Q: What does AM05 give for BeBr2 in #72 (remark: it relaxed far from the starting structure)?
A: The average volume per atom is 68 Å³ per atom.
In experiments on it, the volume is 26.77 Å³/atom (diffraction).

Q: What does rev-vdW-DF2 give for hexagonal VSi2?
A: The average volume per atom is 13 Å³ per atom.
As measured, it has a volume of 12.82 Å³/atom (diffraction).

Task: estimate the revPBE+D3 result for NbNi3 in Pmmn.
Answer: lattice constant a 4.182 Å, lattice constant b 5.035 Å and c-axis lattice parameter 4.481 Å
Experiment gives it a = 4.26, b = 5.116, c = 4.565 Å (diffraction, on the paper's own axes).

Task: estimate the RPA result for paraguanajuatite (Bi2Se3) (geometry: r2SCAN-rVV10).
Answer: energy required to separate the solid into free neutral atoms 2.84 eV/atom
As measured, Bi2Se3 (R-3m) has a cohesive energy of 2.62 eV per atom (heats of formation).

Q: What does HSE give for half-Heusler LaPdBi?
A: The elastic stiffness constant C33 is 134 GPa, the elastic stiffness constant C44 is 33.1 GPa and the elastic stiffness constant C66 is 33.1 GPa.

Q: What does r2SCANh give for spinel FeCr2O4?
A: The shear modulus (isotropic average) is 66.8 GPa, the aggregate Young's modulus is 181 GPa, the isotropic transverse contraction ratio is 0.350, the elastic stiffness constant C11 is 261 GPa, the elastic stiffness constant C12 is 172 GPa and the elastic stiffness constant C13 is 172 GPa.
As measured, FeCr2O4 (Fd-3m) has a shear modulus of 104.9 GPa (chromite, spinel, single crystal, 298 K), a C11 of 322 GPa (chromite, spinel, single crystal, 298 K) and a C12 of 143.7 GPa (chromite, single crystal, 298 K).

Q: What does revPBE+D3 give for BaHo2ZnO5 in #62?
A: The average volume per atom is 14 Å³ per atom.
Experiment gives it a volume of 13.87 Å³/atom (diffraction).

Q: What does GGA-PBE give for Nd2Te3 in #62 (remark: 4f levels left out)?
A: The calculated bandgap is 0.0 eV.
Experiment gives Nd2Te3 (phase not stated) a band gap of 0.8 eV.

Task: estimate the BEEF-vdW result for CaB3O3(OH)5·4H2O in P21/c.
Answer: heat of formation -1.5 eV/atom

Q: What does r2SCAN+rVV10, corrected for spin-orbit coupling give for SbSBr in #62?
A: The heat of formation is -0.5 eV/atom.

Q: What does GGA-PBEsol give for covellite CuS?
A: The calculated bandgap is 0.0 eV.

Q: What does r2SCAN+D3 give for TiN?
A: The v_L is 10.3 km/s, the transverse sound velocity is 6.17 km/s and the Debye characteristic temperature is 963 K.
Experimentally, it has a longitudinal speed of sound of 9.4 km/s (Brillouin scattering), a transverse speed of sound of 5.72 km/s (Brillouin scattering) and a Debye temperature of 650 K.

Task: estimate the MS2 result for Pb3(B3O7)(NO3) in #62.
Answer: heat of formation -1.6 eV/atom

Task: estimate the r2SCAN+D4 result for LuPd3 in #221.
Answer: lattice constant a 4.039 Å
In experiments on LuPd3 (Pm-3m), a = 4.029 Å (diffraction).

Q: What does optB88-vdW give for Cd3As2 in #142?
A: The heat of formation is -0.1 eV/atom.
Experimentally, Cd3As2 (I41/acd) has a formation enthalpy of -38.1 kJ/mol.

Q: What does r²SCAN give for alpha-Sb2Te3?
A: The B_0 is 21 GPa.
As measured, it has a bulk modulus of 40 GPa (equation of state with B' = 4.0).

Task: estimate the r2SCANh result for SrBi2O6 in #162 (based on the r2SCAN crystal structure).
Answer: calculated bandgap 2.5 eV
When it is measured, the band gap is 1.93 eV (PbSb2O6 type).

Task: estimate the HSE06+D3 result for Cu2ZnSnS4 in I-4.
Answer: calculated bandgap 1.5 eV

Task: estimate the vdW-DF2 result for CaCu5-type LaNi5 in #191.
Answer: B_0 112 GPa
Experiment gives it a bulk modulus of 127 GPa (hexagonal).

Q: What does MS2 give for alpha-BeCl2 in Ibam?
A: The calculated bandgap is 7.2 eV.

Task: estimate the revPBE result for C14 ScFe2 in P63/mmc.
Answer: magnetic moment 1.0 μ_B/atom
Measurements on ScFe2 (P63/mmc) find a net moment of 0.967 μB/atom (at 4.2 K, by magnetometry).

Task: estimate the revPBE result for half-Heusler HfPdSn.
Answer: average volume per atom 22 Å³ per atom
In the lab, it shows a volume of 20.83 Å³/atom (diffraction).

Task: estimate the r²SCAN result for A15 Ti3Au.
Answer: energy required to separate the solid into free neutral atoms 4.73 eV/atom

Task: estimate the SCAN result for CuV2S4 in Fd-3m.
Answer: lattice constant a 9.839 Å
Measurements on it find a = 9.8 Å (cubic spinel).

Task: estimate the LDA result for C in Fd-3m.
Answer: B_0 468 GPa
When it is measured, the bulk modulus is 442 GPa (diamond).

Task: estimate the PBE+D3 result for Rb2ZrF6 in #164.
Answer: average volume per atom 18 Å³ per atom
When it is measured, the volume is 17.60 Å³/atom (diffraction).

Task: estimate the r²SCAN result for monoclinic CuMnO2.
Answer: B_0 129 GPa
As measured, CuMnO2 (C2/m) has a bulk modulus of 116 GPa (monoclinic distorted delafossite, powder, synchrotron XRD in diamond anvil cell).

Q: What does r2SCAN+D4 give for BaNd2CuO5 in #127 (remark: 4f moments left out)?
A: The spin moment of copper is 0.61 Bohr magnetons.

Task: estimate the r2SCAN+D4 result for CrCl2 in #58.
Answer: lattice constant a 5.925 Å, lattice constant b 6.593 Å and c-axis lattice parameter 3.440 Å
Experiment gives it a = 6.624, b = 5.974, c = 3.488 Å (X-ray powder diffraction, on the paper's own axes).

Task: estimate the GGA-PBE result for AlI3 in #14.
Answer: average volume per atom 55 Å³ per atom
In experiments on it, the volume is 41.17 Å³/atom (diffraction).

Q: What does G0W0@HSE06 give for MnPSe3 in #148 (geometry: r2SCAN-rVV10)?
A: The calculated bandgap is 3.0 eV.
As measured, it has an optical gap of 2.5 eV.

Q: What does optB88-vdW give for In4Se3 in #58?
A: The lattice constant a is 12.505 Å, the lattice constant b is 15.501 Å and the c-axis lattice parameter is 4.166 Å.
Experiment gives it a = 12.308 Å (single crystal, single-crystal X-ray diffraction, on the paper's own axes).